Calculated properties

Compound & Symmetry & System & Method & Remark & Result & experiment \\
\hline
RhNiZnGa & No. 216 & biaxially strained by +1.2% in the (110) plane & GGA-PBEsol & - & volume 13 Å³/atom & - \\
SmScSi & No. 139 & biaxially strained by -2.4% in the (100) plane & SevenNet-l3i5 (machine-learned potential) & - & energy relative to the unstrained cell 8.685 meV/atom; mean in-plane stress, positive in tension -2.507 GPa & - \\
CaMg$_{3}$La$_{2}$Pt$_{4}$ & No. 21 & - & HISS & - & density of states within about 0.2 eV of the Fermi level 0.412 states/eV per atom & - \\
In$_{2}$AlTeSe$_{2}$ & No. 8 & (001) plane strained biaxially by -3%, remaining dimensions unchanged & r2SCAN+D3(BJ) & doubtful & mean electron effective mass 0.36 m_e & - \\
Co2Cu5Ni5 & C2/m & +0.75% biaxial strain in the (001) plane & EAM (force field) & - & volume 11 Å³/atom & - \\
Mn$_{3}$Ag$_{2}$ & No. 139 & - & PET-OMat-S (machine-learned potential) & - & shear modulus (Hill average) 37.52 GPa; Young's modulus (Hill average) 100.7 GPa; elastic constant C11 187.8 GPa; elastic constant C12 31.18 GPa; elastic constant C13 95.29 GPa; elastic constant C33 143.2 GPa & - \\
ZrRuSi & No. 62 & - & r²SCAN & - & formation energy -1.0 eV/atom & - \\
Nb$_{2}$Ir$_{3}$Ru$_{3}$ & No. 164 & - & LDA & - & volume 14 Å³/atom & - \\
Zr4TiZn5 & P4/mmm & - & HSEsol & - & calculated band gap 0.0 eV & - \\
Tl$_{3}$SeO$_{4}$F & No. 140 & - & WC & - & calculated smallest direct gap 2.862 eV & - \\
L12 Ni$_{3}$Ge & No. 221 & - & MS-B86bl & - & volume 11 Å³/atom & - \\
YScC$_{3}$N$_{6}$ & No. 8 & - & mBJ & - & median energy of the optical transitions 7.267 eV & - \\
C$_{18}$H$_{8}$N$_{4}$O$_{2}$ & No. 14 & - & r2SCAN+D3(BJ) & - & longest distance from H to its first shell of neighbours 1.083 Å & - \\
ordered InP$_{0.8}$Sb$_{0.2}$ & No. 160 & - & r²SCAN & - & volume 27 Å³/atom & - \\
ordered Rb$_{0.5}$Na$_{2.5}$As & No. 71 & biaxially strained by -1% in the (010) plane & HSE & - & lattice constant a 4.939 Å; lattice constant b 8.976 Å; lattice constant c 11.37 Å; density 2.309 g/cm³; mean distance to the nearest neighbour 3.018 Å; shortest distance from Rb to its first shell of neighbours 3.785 Å & - \\
ordered Ca$_{2}$AsCl$_{0.5}$I$_{0.5}$ & No. 166 & - & BLYP & - & formation energy -1.8 eV/atom & - \\
La$_{4}$BiSbSe$_{2}$ & No. 10 & - & HSE & - & density of states within about 0.2 eV of the Fermi level 0.380 states/eV per atom & - \\
Mg2Pb2Zn3S7 & Cm & on the lattice of Mg2Cd2Zn3S7 & HSE & - & calculated band gap 2.8 eV & - \\
ordered SrNiSn$_{0.5}$Si$_{1.5}$ & No. 8 & uniaxially strained by -0.75% along [100] & r²SCAN & - & volume 20 Å³/atom & - \\
ordered Sb$_{2}$S$_{0.5}$Se$_{1.5}$Te & No. 160 & biaxially strained by -2% in the (0001) plane & rev-vdW-DF2 & - & hole mass (harmonic mean over directions) 0.530 m_e; energy relative to the unstrained cell 6.103 meV/atom; mean in-plane stress, positive in tension -1.742 GPa & - \\
C3H7PO2 & P-1 & at 2 GPa & r2SCAN+D3(BJ) & - & hole mass (harmonic mean over directions) 1.845 m_e & - \\
MgWN2 & P63/mmc & - & GGA-PBEsol & without LO-TO splitting & highest zone-center phonon frequency 791 cm-1 & - \\
Ru$_{2}$Pt$_{2}$Ni$_{5}$ & No. 12 & - & r2SCAN-L & - & density of states within about 0.2 eV of the Fermi level 1.501 states/eV per atom; spin polarisation near the Fermi level -11.19 %; largest spin moment on one atom 0.627 μB & - \\
Pb$_{4}$CdS$_{4}$Te & No. 87 & uniaxially strained by +1% along [100] & HSE & - & lattice constant c 5.978 Å; density 7.288 g/cm³; mean distance to the nearest neighbour 2.796 Å; shortest distance from Pb to its first shell of neighbours 2.765 Å; longest distance from Pb to its first shell of neighbours 3.421 Å; mean transverse strain -0.227 % & - \\
BeSe$_{2}$ & No. 58 & at 4 GPa & HSE & - & calculated band gap 0.9 eV & - \\
Pb$_{3}$ZnSSe$_{3}$ & No. 38 & - & evGW0@r2SCAN & - & calculated smallest direct gap 1.032 eV & - \\
NpP & No. 225 & - & HSE & - & calculated band gap 0.0 eV & - \\
chalcopyrite AgAlSe$_{2}$ & - & uniaxially strained by +0.8% along [110] & GGA-PBEsol & - & volume 24 Å³/atom & unstrained AgAlSe2 (I-42d): volume = 23.83 Å³/atom (diffraction) \\
GaB$_{4}$As$_{3}$PSb & No. 1 & - & r²SCAN & doubtful & mean electron effective mass 0.30 m_e & - \\
Al$_{2}$Ga$_{2}$BP$_{5}$ & No. 160 & ordered, space group R3m, 14% unlike pairs & GFN1-xTB (tight binding) & doubtful: it includes the strain energy of another functional's geometry & energy relative to the R3m order with 43% unlike pairs 15.02 meV/atom & - \\
β1-K2ThF6 & - & - & GGA-PBEsol & - & density 4.983 g/cm³; mean distance to the nearest neighbour 2.396 Å; lattice constant a 6.555 Å; lattice constant c 3.799 Å; mean distance from the Th site to its 9 nearest neighbours 2.374 Å & density = 4910 kg/m³ (hexagonal), a = 6.565, c = 3.815 Å (β1, hexagonal) \\
SrCd$_{2}$As$_{2}$ & No. 164 & - & r²SCAN & - & calculated band gap 0.7 eV & - \\